Simulation summary

| Crystal | Symmetry | Case | Method | Remark | Result | expt. |
|---|---|---|---|---|---|---|
| Co2IrO6 | P4_2/mnm, no. 136 | 193Ir Mössbauer parameters | r2SCAN meta-GGA | - | quadrupole splitting (Ir) -5.50 mm/s; field gradient Vzz (Ir) -35.6 ×10²¹ V/m²; field gradient's asymmetry (Ir) 0.14 | - |
| skutterudite LaRu4Sb12 | - | - | revTPSS | - | lattice constant a 9.274 Å | a = 9.27 Å (filled skutterudite) |
| YAu2Ga2 | I4/mmm, no. 139 | - | r2SCAN meta-GGA | - | field gradient Vzz (Y) -0.28 ×10²¹ V/m²; field gradient Vzz (Au) -4.91 ×10²¹ V/m²; field gradient's asymmetry (Au) 0.00; quadrupole coupling size (Au) 65.0 MHz; highest NQR line (Au) 32.5 MHz | - |
| Ca2Au6Al3 | R-3c, no. 167 | 197Au Mössbauer parameters | r2SCAN meta-GGA | - | quadrupole splitting (Au) 2.18 mm/s; field gradient Vzz (Au) 19.3 ×10²¹ V/m²; field gradient's asymmetry (Au) 0.62 | - |
| ZrMo2O8 | C2/m, no. 12 | O interstitial | r2SCAN+rVV10 with HSE06 band edges | - | classical barrier to nonradiative capture (electron capture at charge +1) 0.28 eV | - |
| 19H-SiC | - | valence-band holes | HSE06 + SOC | - | Seebeck coefficient at 600 K (doping 1e+18 per cm³) 698 μV/K; Seebeck coefficient at 600 K (doping 1e+19 per cm³) 499 μV/K | - |
| SrCu2Ga2 | P4/nmm | - | r2SCAN meta-GGA | metallic, and in good metals electrons carry most of the heat | bulk over shear modulus 2.93; longitudinal sound speed 4.01 km/s; transverse sound speed 1.94 km/s; mean sound speed 2.18 km/s; Debye temperature 244 K; minimum lattice thermal conductivity 0.62 W/(m K) | - |
| Mn2SnS4 | Cmmm, no. 65 | - | r2SCAN meta-GGA | - | Neel temperature 173 K; mean field temperature 239 K; Curie Weiss temperature -336 K; magnon bandwidth 29 meV; fastest magnon speed 13 km/s | Néel temperature = 152 K (by magnetic measurements) |
| filled skutterudite YbCo4P12 | - | - | r2SCAN meta-GGA | - | mean spins with what they induce (Co) 0.26 μB | - |
| TaFe2Pd8 | C2/m, no. 12 | - | r2SCAN + SOC | - | orbital moments (spins along b, Fe) 0.062 μB; orbital moments (spins along [0.30 0 1], Ta) -0.011 μB; orbital moments (spins along [0.30 0 1], Fe) 0.073 μB | - |
| MgFePd4Ga2 | P4/mmm, no. 123 | - | r2SCAN + SOC | - | magnetic anisotropy constant 0.17 MJ/m³; magnetic anisotropy energy 0.13 meV per magnetic atom | - |
| BaAl2Ge2 | Pnma | - | r2SCAN + SOC | The undoped crystal's own electrons and holes change the coefficient by 10 μV/K or more up to 10²⁰ per cm³ at 300 K, up to 10²⁰ at 600 K and up to 10²⁰ at 900 K, and the second set's often at heavier doping and lower temperature too. Those values, of which some even have their sign reversed, hang on the overlap, and on giving electrons and holes the same relaxation time. r2SCAN can close a real gap. HSE06 gives these bands no gap | undoped Seebeck coefficient (300 K) -7 μV/K | - |
| film of tetragonal AlInP2(001) [zincblende (100)] on cubic AlAs(100), coincidence cell 2 | - | - | r2SCAN+rVV10 with HSE06 band edges | not checked against measurements | conduction offset (film less substrate) 0.10 eV | - |
| Au2GaBi | Pmmn | 197Au Mössbauer spectrum | r2SCAN meta-GGA | - | quadrupole splitting (Au) -1.93 mm/s; field gradient Vzz (Au) -18.1 ×10²¹ V/m²; field gradient's asymmetry (Au) 0.19 | - |
| CuGaSnSe4 | I-4, no. 82 | - | r2SCAN+rVV10 | - | rms displacement along one axis at 0 K (Cu) 0.053 Å; rms displacement along one axis at 0 K (Ga) 0.045 Å; rms displacement along one axis at 0 K (Sn) 0.039 Å; rms displacement along one axis at 0 K (Se) 0.044 Å | - |
| K2P3 | Fmmm | - | HSE06 + SOC | - | undoped conductivity over relaxation time (a, 600 K) 1.6e-05 ×10¹⁸ per Ω m s; undoped conductivity over relaxation time (a, 900 K) 0.0022 ×10¹⁸ per Ω m s; undoped conductivity over relaxation time (b, 600 K) 1.9e-05 ×10¹⁸ per Ω m s; undoped conductivity over relaxation time (b, 900 K) 0.0025 ×10¹⁸ per Ω m s; undoped conductivity over relaxation time (c, 600 K) 1.8e-05 ×10¹⁸ per Ω m s; undoped conductivity over relaxation time (c, 900 K) 0.0016 ×10¹⁸ per Ω m s | - |
| Hf3O3N2 | Cm, no. 8 | Nb incorporated on the Hf sublattice, under growth conditions most conducive to the defect, on the 2a site at (0.05, 0, 0.68) | r2SCAN with HSE06 band edges | - | formation energy with Fermi level at valence band top (charge +1) -1.41 eV; formation energy with Fermi level at valence band top (charge 0) 1.76 eV; formation energy with Fermi level at valence band top (charge -1) 5.25 eV; formation energy with Fermi level at valence band top (charge -2) 9.37 eV; formation energy with Fermi level at valence band top (charge -3) 13.19 eV | - |
| TaRhPt2 | I4/mmm, no. 139 | - | r2SCAN meta-GGA | - | field gradient Vzz (Pt) -1.56 ×10²¹ V/m²; field gradient's asymmetry (Pt) 0.00 | - |
| TiCoRhIr | Pmmm, no. 47 | - | r2SCAN meta-GGA | - | quadrupole coupling size (Co) 21.9 MHz; highest NQR line (Co) 4.61 MHz; field gradient Vzz (Ir) 9.92 ×10²¹ V/m²; field gradient's asymmetry (Ir) 0.76 | - |
| Cs3LiU2Te6 | C2/m, no. 12 | - | HSE06 hybrid DFT | - | computed band gap 1.51 eV | - |
| SrCaZn | P4/nmm | - | r2SCAN meta-GGA | - | states at Fermi level 0.59 per eV per atom; unenhanced Sommerfeld coefficient 4.14 mJ/(mol K²) | - |
| Sc4MnZn | P-1, no. 2 | - | r2SCAN meta-GGA | - | mean Bader basin volume (Mn) 29.2 Å³ | - |
| Ca2MnAlSe5 | Cmc2_1, no. 36 | - | r2SCAN meta-GGA | - | rms displacement at 298 K (Al, a) 0.100 Å; rms displacement at 298 K (Al, b) 0.115 Å; rms displacement at 298 K (Al, c) 0.114 Å; rms displacement at 298 K (Se, a) 0.107 Å; rms displacement at 298 K (Se, b) 0.126 Å; rms displacement at 298 K (Se, c) 0.113 Å | - |
| Mg2OSe | Pmmn, no. 59 | Tm incorporated on the Mg sublattice, under growth conditions most conducive to the defect, on the 2a site at (0.25, 0.25, 0.17) | r2SCAN with HSE06 band edges | further charges may be stable | formation energy with Fermi level in mid gap -0.10 eV | - |
| HgPSe2S | P-1, no. 2 | - | r2SCAN+rVV10 | - | field gradient Vzz (Hg) -45.5 ×10²¹ V/m²; field gradient's asymmetry (Hg) 0.25; quadrupole coupling size (Hg) 426 MHz; highest NQR line (Hg) 215 MHz | - |
| K4Au2SbP | Amm2, no. 38 | 197Au Mössbauer parameters | r2SCAN+rVV10 | - | quadrupole splitting (Au) -5.58 mm/s; field gradient Vzz (Au) -52.6 ×10²¹ V/m²; field gradient's asymmetry (Au) 0.07 | - |
| Sr5Ge2Sb | I4/mcm | - | r2SCAN meta-GGA | - | nearest neighbours (Ge–Ge) 2.72 Å; nearest neighbours (Sr–Ge) 3.26 Å; nearest neighbours (Sr–Sb) 3.53 Å | - |
| GeSe monolayer supported on Rh(100) | - | - | r2SCAN+rVV10 | the sheet didn't stay whole | spacing 1.728 Å | - |
| Fe2Ga3 | P-3m1, no. 164 | - | r2SCAN + SOC | - | orbital moments (spins along c, Fe) 0.072 μB; orbital moments (spins along a, Fe) 0.051 μB | - |
| Ba3Ag2 | R-3, no. 148 | - | r2SCAN meta-GGA | - | resistivity times mean free path along worst axis 41.9 ×10⁻¹⁶ Ω m²; spin polarisation of current 5 % | - |
| Sr3P14 | P2_1/c, no. 14 | valence-band holes | HSE06 + SOC | - | highest power factor over relaxation time (300 K) 15 ×10¹⁰ W/(m K² s); highest power factor over relaxation time (600 K) 22 ×10¹⁰ W/(m K² s); highest power factor over relaxation time (900 K) 25 ×10¹⁰ W/(m K² s) | - |
| Ba7SeS5 | Cmcm, no. 63 | - | r2SCAN+rVV10 | - | field gradient Vzz (Se) 4.71 ×10²¹ V/m²; field gradient's asymmetry (Se) 0.36 | - |